When WN [P-6m2, no. 187] (in the TaN lattice) is calculated with CHGNet 0.3.0 (machine-learned potential), the bulk modulus is 209 GPa. Measurements on unstrained WN (P-6m2) find a bulk modulus of 342 GPa (powder, hydrostatic volume compression). We ran SevenNet-0 (machine-learned potential) on Mg2HfSnO6 [R3, no. 146] and found that its bulk modulus is 156 GPa. We ran DFT (r2SCAN) on LiCdPtSn [F-43m, no. 216] and found that its bulk modulus is 97 GPa. When Mn6FePd [Pm-3] is calculated with DFT (PBE) (remark: not the ground state), the bulk modulus is 235 GPa. When w-BN [P63mc, no. 186] is calculated with DFT-LDA, the bulk modulus is 394 GPa. Experiment gives it a bulk modulus of 400 GPa (wurtzite, 300 K). We ran DFT (PBEsol) on antiperovskite Fe3GaC (remark: doubtful) and found that its bulk modulus is 250 GPa. When Fe2Co4TlGa [R-3m] is calculated with PET-OMat-S (machine-learned potential), the bulk modulus is 158 GPa. When BaZrNi10 [P6/mmm, no. 191] is calculated with PET-OMat-S (machine-learned potential), the bulk modulus is 139 GPa. We ran DFT (PBE) on zinc-blende GaSb and found that its bulk modulus is 45 GPa. Experimentally, GaSb (F-43m) has a bulk modulus of 57 GPa. We ran SevenNet-l3i5 (machine-learned potential) on Ti3AlN4 [Pm-3m, no. 221] (in the Sc3AlN4 lattice) and found that its bulk modulus is 152 GPa. When GaP [F-43m] (on the lattice of GaAs) is calculated with PBE+D3(BJ), the bulk modulus is 44 GPa. Experimentally, unstrained GaP (zinc blende, F-43m) has a bulk modulus of 87.5 GPa (single crystal, single-crystal XRD in diamond anvil cell). We ran PET-MAD-S 1.6 (machine-learned potential) on InAlNSb [Cm, no. 8] and found that its bulk modulus is 54 GPa.